Simulation summary

Calculations on a lead-on-cobalt substitution (PbCo) in AuCoO<sub>2</sub> (P6<sub>3</sub>/mmc) (Pb doping level: 12.5%) with hybrid DFT (HSE06) (remark: doubtful: the cell isn't fully relaxed) yield a theoretical widest gap near the Fermi level of 1.109 eV and a theoretical gap between filled and empty levels of 0.000 eV.

With DFT (PBEsol), we obtain for a (001)-oriented YAgSi surface (Pnma) (film 11.9 angstroms in thickness) a work function of 3.07 eV.

Calculations on a tellurium-on-selenium substitution (TeSe) (next to 3 Cr and 1 Cu) in SnCuCr<sub>4</sub>Se<sub>8</sub> (I-4m2) (substituted fraction x = 1/16) with HISS yield a net spin moment of the cell of 23.88 μB and a largest spin moment on one atom of 3.196 μB.

Calculations on SbAsP6 (R3) with DFT (PBEsol) yield a transverse speed of sound in a polycrystal of 2.113 km/s and an elastic Debye temperature of 256.6 K.

Calculations on YSi<sub>2</sub> (P6/mmm) with PBEsol+U yield a density of states within about 0.4 eV of the Fermi level of 0.523 states/eV per atom.

With DFT (PBEsol), we obtain for NaTaN<sub>2</sub> (I-42d) a theoretical widest gap near the Fermi level of 2.702 eV and a theoretical gap between filled and empty levels of 2.702 eV.

With MACE-MPA-0 (machine-learned potential), we obtain for Zn<sub>3</sub>Si<sub>2</sub>GeP<sub>6</sub> (C2) a bulk modulus of 82 GPa.

With DFT (PBEsol), we obtain for a neutral missing palladium atom (VPd) (next to 2 Nb, 8 Pd and 2 Zn) in NbPd<sub>6</sub>Zn (P4/mmm) (32 atoms per supercell) a density of states within about 0.4 eV of the Fermi level of 0.487 states/eV per atom.

Calculations on BaMgAsH (P4/nmm) with DFT (LDA) yield an elastic Debye temperature of 288.1 K.

Calculations on a (001)-oriented TiCo surface (Cmcm) (film 7.9 angstroms in thickness) with r2SCAN+rVV10 yield a density of states within about 0.2 eV of the Fermi level of 0.803 states/eV per atom.

With PET-OMat-S (machine-learned potential), we obtain for Hf<sub>2</sub>TiPd<sub>2</sub>Ni<sub>2</sub>As<sub>4</sub> (Pm) a formation energy of -0.73 eV/atom.

With DFT (PBEsol), we obtain for a (100)-oriented InMnF<sub>3</sub> surface (Ama2) (film 4.1 angstroms in thickness) (remark: not the ground state) a surface energy of 0.20 J/m2.

Calculations on the (100) surface of BaZnOS (Pca21) (9.4 Å film) with DFT (PBEsol) yield an electron affinity of 2.36 eV.

With Hartree-Fock, we obtain for a neutral Ca interstitial in RbCaVCl6 (P312) (27-atom cell) (remark: doubtful) a theoretical widest gap near the Fermi level of 10.99 eV.

Calculations on a platinum-on-palladium substitution (PtPd) in TaPd (P4/nmm) (substituted fraction x = 1/16) with optPBE-vdW (remark: doubtful: it includes the strain energy of another functional's geometry) yield a substitution energy of -0.61 eV.

Calculations on NbO-type MoN with HISS yield a density of states within about 0.4 eV of the Fermi level of 0.235 states/eV per atom.

Calculations on a rhodium-on-magnesium substitution (RhMg) (4-fold site) in Mg<sub>3</sub>Nb<sub>6</sub>O<sub>11</sub> (P-3m1) (substituted fraction x = 1/6) with hybrid DFT (HSE06) yield a theoretical widest gap near the Fermi level of 1.088 eV, a theoretical gap between filled and empty levels of 1.088 eV, a net spin moment of the cell of 3 μB and a largest spin moment on one atom of 1.981 μB.

Calculations on the (010) surface of Na3ErCl6 (P21/c) (7.3 Å film) with hybrid DFT (HSE06) yield an ionization potential of 7.70 eV.

With HSEsol, we obtain for W<sub>2</sub>Sn<sub>2</sub>Te<sub>3</sub>S<sub>5</sub> (P1) (remark: doubtful: the cells may differ in a second way, such as a distortion that only some of them made, so their differences needn't come from the stated change) a density of states within about 0.4 eV of the Fermi level of 0.323 states/eV per atom.

With vdW-DF3-opt1, we obtain for a (110)-oriented AuCuSi surface (F-43m) (film 8.1 angstroms in thickness) (remark: doubtful) a work function of 4.85 eV.

Calculations on Ag substituting for Ir (next to 4 Ir and 8 Ta) in Ta3WIr4 (Pmmm) (1 in 16) with DFT (PBEsol) yield a substitution energy of 1.78 eV.

Calculations on a neutral missing indium atom (VIn) (next to 12 Cu and 4 In) in Cu<sub>8</sub>In<sub>3</sub>Sn (Cm) (36 atoms per supercell) with HSE12 yield a density of states within about 0.4 eV of the Fermi level of 0.226 states/eV per atom.

With DFT (r2SCAN), we obtain for IrCo<sub>6</sub>Ni<sub>5</sub> (Cmmm) a density of states within about 0.4 eV of the Fermi level of 0.858 states/eV per atom, a spin polarisation near the Fermi level of -63.20 % and a largest spin moment on one atom of 2.021 μB.

Calculations on a neutral Ir-on-Sn antisite (4-fold site) in Sr2Ir4ZnSn3 (P-4m2) (30-atom cell, from the pure elements) with PET-OMat-S (machine-learned potential) yield a formation energy of 1.32 eV.

With DFT (r2SCAN), we obtain for RbKCl<sub>2</sub>F<sub>12</sub> (R-3) a volume of 14.4 Å³/atom.

Calculations on Mg<sub>5</sub>YPt (Cmcm) with SOGGA11 yield a density of states within about 0.4 eV of the Fermi level of 0.484 states/eV per atom.

Calculations on Sn substituting for Al (site 3 of 3) in BaSc4Al5 (P4/mmm) (1 in 20) with DFT (PBEsol) yield a substitution energy of -0.14 eV.

With r2SCAN0, we obtain for a chromium-on-manganese substitution (CrMn) in Ca<sub>3</sub>Mn<sub>2</sub>O<sub>7</sub> (Cmc2<sub>1</sub>) (substituted fraction x = 1/8) (remark: not the ground state; doubtful: the cell isn't fully relaxed) a theoretical widest gap near the Fermi level of 2.794 eV, a theoretical gap between filled and empty levels of 2.794 eV, a net spin moment of the cell of 23 μB and a largest spin moment on one atom of 2.713 μB. As measured, undoped Ca3Mn2O7 (Cmc21) has a band gap of 1.29 eV (polycrystal, 295 K, diffuse reflectance).

Calculations on a (11-20)-oriented BaV<sub>2</sub>F<sub>6</sub> surface (P-31m) (film 8.3 angstroms in thickness) with hybrid DFT (HSE06) (remark: not the ground state) yield an ionization potential of 4.46 eV.

With DFT (LDA), we obtain for Te substituting for Br (site 1 of 2) in Cs4HBr3 (Cmmm) (5.56% Te) a net spin moment of the cell of 1 μB and a largest spin moment on one atom of 0.734 μB.

Calculations on the (100) surface of RbK2NbO4 (I-42m) (14.8 Å film) with hybrid DFT (HSE06) yield a theoretical band gap of 4.23 eV.

With PET-OMAD-S (machine-learned potential), we obtain for BaSrPt<sub>2</sub>Ga<sub>2</sub> (P-3m1) an elastic constant C44 of 17.51 GPa, a Poisson's ratio (Hill average) of 0.374, a longitudinal speed of sound in a polycrystal of 3.098 km/s, a transverse speed of sound in a polycrystal of 1.390 km/s and an elastic Debye temperature of 160.0 K.